First-principles data

| Formula | Space group | Case | Method | Remark | Result | measured |
|---|---|---|---|---|---|---|
| Hf2Nb2CN3 | P-3m1 | - | r2SCAN meta-GGA | - | phonon-limited basal-plane resistivity at 300 K 64.04 μΩ cm; phonon-limited resistivity along the c axis at 300 K 36.80 μΩ cm; dimensionless electron–phonon coupling λel-ph 0.458; electronic MFP λe (T = 300 K) 4.162 nm | - |
| WMoPt4 | P4/mmm | +2.4% uniaxial strain along [001], other dimensions held | r2SCAN meta-GGA | without LO-TO splitting | ω_max(Γ) 220 1/cm | - |
| BN | F-43m | +3.6% uniaxial strain along [111], other dimensions held | DFT-LDA | - | E(ε) − E(0) 22.25 meV per atom; σ_uniaxial (tensile > 0) 33.02 GPa | - |
| K2NiF4-type Sr2VO4 | - | - | r2SCAN meta-GGA | - | minimum optical phonon frequency ω_min at the Γ point (imaginary modes negative) 126.5 1/cm | - |
| orthorhombic ReB | Pnma, orthorhombic | - | TM | - | electronic density of states near the Fermi level (within about 0.2 eV) 0.512 states/eV per atom | - |
| cubic Fe3Al (triiron aluminide) | Fm-3m, cubic | -1% biaxial strain parallel to (001) | HSE06 hybrid DFT | - | magnetic moment 2.12 μ_B/atom | unstrained Fe3Al (Fm-3m): saturation moment per atom = 1.3 μB |
| rhombohedral ordered In0.8Al0.2N | R3m, rhombohedral | uniaxial strain ∥ [1-100]: -4.5% | HISS | - | cell volume per atom 13.9 A^3/atom | - |
| tetragonal LiInSe2 (lithium indium diselenide) | I-42d, tetragonal | at the lattice parameters of LiGaSe2 | r2SCAN meta-GGA | without LO-TO splitting | ω_max(Γ) 419 1/cm | - |
| Ca4NBiTe | Cmcm | - | DFT (PBEsol) | - | minimum optical phonon frequency ω_min at the Γ point (imaginary modes negative) 62.89 1/cm | - |
| orthorhombic Ta2Ni | Fmmm, orthorhombic | - | N12 | - | calculated bandgap energy 0.00 eV | Ta2Ni (C16, I4/mcm): band gap = 0 eV (a metal, no gap) |
| CsRb3Pt2H4 | Amm2 | - | DFT (PBEsol) | - | cell volume per atom 23.1 A^3/atom | - |
| monoclinic ordered Mg0.25Zn0.75Cl2 | C2, monoclinic | - | r2SCAN meta-GGA | - | harmonic average of the effective mass of holes over crystal directions 1.427 m0; shear modulus (VRH average) 5.76 GPa; VRH Young's modulus 14.20 GPa; highest Gamma-point phonon wavenumber of the calculated cell 367.9 1/cm; VRH Poisson's ratio 0.232; aggregate compressional wave velocity VP 2.507 km/s | - |
| rutile GeO2 | P42/mnm | - | HSE06 hybrid DFT | - | calculated bandgap energy 3.69 eV | band gap = 4.68 eV (rutile, 10 K, optical absorption) |
| tetragonal CdZnSi2As4 | I-4, tetragonal | +1% biaxial strain parallel to (100) | r2SCAN meta-GGA | - | cell volume per atom 22.9 A^3/atom | - |
| tetragonal Rh3Sn | I4/mmm, tetragonal | -1% biaxial strain parallel to (100) | DFT (PBEsol) | - | minimum optical phonon frequency ω_min at the Γ point (imaginary modes negative) 140.2 1/cm | - |
| tetragonal MgSc2Sn | P4/mmm, tetragonal | - | OFR2 | - | cell volume per atom 21.8 A^3/atom | - |
| IrCu3 | P-6m2 | - | MACE-MPA-0 (machine-learned potential) | - | elastic stiffness constant C44 48.91 GPa; VRH Poisson's ratio 0.339; aggregate compressional wave velocity VP 4.502 km/s; transverse sound velocity vt of the polycrystalline aggregate 2.222 km/s; Debye temperature from elastic constants 317.1 K | - |
| cubic ordered Mg0.75Zn0.25Te | P-43m, cubic | - | r2SCAN meta-GGA | - | cell volume per atom 32.5 A^3/atom | - |
| tetragonal Rb2CaCl2I2 | I4/mmm, tetragonal | - | DD-RSH-CAM | - | calculated bandgap energy 6.82 eV | - |
| trigonal TiMoP2 | P-3m1, trigonal | - | r2SCAN meta-GGA | - | bulk resistivity × MFP, basal plane 15.40 10⁻¹⁶ Ω m²; c-axis resistivity–mean free path product 21.46 10⁻¹⁶ Ω m² | - |
| trigonal Ge6SiC | P3m1, trigonal | +1.5% biaxial strain parallel to (0001) | r2SCAN meta-GGA | - | out-of-plane strain normal to (0001) -0.445 % | - |
| rhombohedral MgHg2ZnSe4 | R3m, rhombohedral | at the lattice parameters of MgHg2ZnS4 | r2SCAN meta-GGA | without LO-TO splitting | ω_max(Γ) 357 1/cm | - |
| monoclinic SrPb2O2I2 | C2/m, monoclinic | +3% biaxial strain parallel to (001) | optB88-vdW | - | cell volume per atom 31.1 A^3/atom | - |
| Ba4TlIn3Sb4 | Cm | - | r2SCAN meta-GGA | - | enthalpy of formation -0.86 eV atom⁻¹ | - |